compound	symmetry	system	method	remark	theoretical band gap [eV]	measured
tetragonal CdZn$_{3}$S$_{4}$	P$\bar{4}$m2	-	DFT (PBEsol)	-	1.67	Cd0.25Zn0.75S (alloy, P63mc): band gap 3.2 eV (film, optical absorption)
tetragonal Tl$_{2}$HgSiSe$_{4}$	I$\bar{4}$2m	-	hybrid DFT (HSE06)	-	1.45	-
monoclinic ZnSeF	C2	under biaxial strain of +0.8% in the (001) plane	hybrid DFT (HSE06)	-	2.78	-
monoclinic Mo$_{2}$SeTe$_{3}$	Pm	-1.5% uniaxial deformation along [100]	r²SCAN+D3(BJ)	-	0.00	-
monoclinic hafnium trisulfide (HfS$_{3}$)	P2$_{1}$/m	-3% uniaxial deformation along [010]	MN15-L	-	1.23	unstrained HfS3 (monoclinic P2_1/m, P21/m): band gap 2.45 eV (single crystal, UV-VIS absorption)
trigonal Cd$_{6}$Zn$_{2}$SSe$_{7}$	P3m1	under biaxial strain of +4.5% in the (0001) plane	DFT (LDA)	-	0.53	-
pyrite-type PtSb2	Pa-3	-	DFT (LDA)	-	0.00	band gap 0.11 eV (pyrite)
Mg3ZnCd2Cl6	C2/m	-	DFT (PBEsol)	doubtful: it relaxed to a cell whose proportions differ from the given one's by over 8%	0.18	-
Li2MgSnS4	P2/m	on the lattice of Li2MgSnSe4	DFT (r2SCAN)	-	1.06	-
monoclinic KAuICl	Cm	-	DFT (r2SCAN)	-	3.35	-
hexagonal VCoSi	P6$_{3}$mc	-	DFT (r2SCAN)	-	0.00	-
orthorhombic MgZn$_{4}$SeTe$_{4}$	Imm2	-	hybrid DFT (HSE06)	-	2.29	-